crystal; symmetry; case; theory; remark; calculated band gap [eV]; experimental value
CdCoSnSe4; #82; -; LDA; not the ground state; 0.17; -
ZrN (zirconium mononitride); #189; with the lattice vectors of ZrO; HSE; -; 0.00; unstrained ZrN (Fm-3m): band gap 0 eV (a metal, no gap)
CdBePH; P3m1; -; LDA; -; 0.00; -
TiTaWRh; #216; -; rSCAN; -; 0.00; -
rock-salt barium telluride; #225; -; HSE; -; 2.35; -
KCaBr3; Cmcm; -; HSE; -; 5.62; -
K2HfBr6 (potassium hexabromohafnate); #12; with the lattice vectors of Tl2HfBr6; DD-RSH-CAM+SOC; -; 5.90; -
MgGe2Zn2O5; #160; -; HSE; -; 1.22; -
InGaAlVAs4; #6; -; B1WC; -; 1.12; -
Cd4BeS5; #119; -; GGA-PBEsol; -; 1.30; -
Co2AuSn2; #156; at 3 GPa; revTPSS; -; 0.00; -
Al5As4Sb; #160; -; HSEsol; -; 1.12; -
Cs2KPdCl5F; #8; with the lattice vectors of Rb2KPdCl5F; HSE; -; 0.00; -
BeCdGe2As4; #82; -; HSE; -; 1.04; -
K2ZrWO6; #225; -; GGA-PBEsol; -; 1.88; -
RbK2LaBr6; #146; -; N12-SX; -; 5.86; -
Co2CuSi2; P4/mbm; -; r²SCAN; -; 0.00; -
Ti6Te3Se; #38; -; rVV10; -; 0.00; -
Ti4N3O; #65; with the lattice vectors of Zr4N3O; r²SCAN; -; 0.00; -
double perovskite NaLa2TaO6; -; biaxially strained by -2.4% in the (010) plane, cell otherwise fixed; SG4; -; 4.00; -
CdSnP2 (cadmium tin phosphide); #122; with the lattice vectors of ZnSnP2; r²SCAN; -; 1.46; unstrained CdSnP2 (chalcopyrite, I-42d): band gap 1.17 eV
B2 AlRu; Pm-3m; -; HSE; -; 0.00; band gap 0 eV (metallic, no gap)
Sr3VAsO8; R3m; -; PBE0; -; 6.33; -
c-boron nitride; -; biaxial ε∥ = +1.6%, (110) plane; GFN1-xTB (tight binding); -; 9.25; unstrained BN (zincblende, F-43m): band gap 6.2 eV (298 K)
BaMgPH; #186; biaxial ε∥ = -3%, (0001) plane; HSE; -; 1.69; -
BaMgTiSe4; #125; -; HSE; -; 2.86; -
Sb2SeS3; #8; -; r2SCAN+rVV10; -; 1.36; -
L12 CrPd3; -; under uniaxial strain of -1.5% in the [001] direction, other dimensions fixed; r²SCAN; -; 0.00; -
ilmenite zinc metastannate; -; -; RS-DDH; -; 3.98; band gap 3.7 eV (powder, optical absorption)
NaCa2InCl6; #146; -; TPSSh; -; 4.40; -
HgZn3S4; #160; -; LDA; -; 0.74; -
Sr2CdSb2; #36; uniaxial strain ε = -1% along [001]; LMBJ; -; 1.09; -